* Pb2InGaTe5 in Pbca: r2SCAN+rVV10 net spin moment 0.0 μB/atom
* La2NbAg in Fm-3m, ISPIN = 1: DFT-r2SCAN average volume per atom 26 A^3/atom
* TaVC in P3m1: DFT-r2SCAN average volume per atom 12 A^3/atom
* V5B6 in Cmmm: DFT-r2SCAN net spin moment 0.0 μB/atom
* MnScVO5 in C2/c: r2SCAN+U site magnetic moment (max.) 4.19 μ_B, spontaneous magnetization 0.00 T, lowest energy among non-FM spin configurations, referenced to FM -11 meV per magnetic atom
* Mg3IrO6 in R-3: DFT-r2SCAN site magnetic moment (max.) 1.18 μ_B, spontaneous magnetization 0.00 T, lowest energy among non-FM spin configurations, referenced to FM -60 meV per magnetic atom
* Co2PtS3 in I4/mmm: r2SCAN+rVV10 heat of formation -0.3 eV atom⁻¹
* MnPdPt in Pmmm: DFT-r2SCAN bulk modulus 179 GPa
* Co2Ru5 in C2/m: DFT-r2SCAN ρ_calc 11.54 g/cm3, formation energy with respect to competing phases 28 meV per atom, density of states at the Fermi level 0.80 per eV per atom
* MnCoB2 in Pmc2_1: DFT-r2SCAN site magnetic moment (max.) 2.19 μ_B, spontaneous magnetization 0.84 T, spin polarization ratio at the Fermi energy (absolute value) 49 %, lowest energy among non-FM spin configurations, referenced to FM 48 meV per magnetic atom; vs measured: Co0.5Mn0.5B (alloy, Pnma): saturation moment per atom = 0.4245 μB (VSM)
* KGaTe2 in I-42d: DFT-HSE06 calculated min. direct gap 2.20 eV, calculated band gap with SOC 2.04 eV, ρ_calc 4.08 g/cm3, formation energy with respect to competing phases 35 meV per atom
* PtAlNbO6 in P2_12_12: DFT-r2SCAN ρ_calc 7.24 g/cm3, formation energy with respect to competing phases 38 meV per atom, atomization energy per atom 5.87 eV atom⁻¹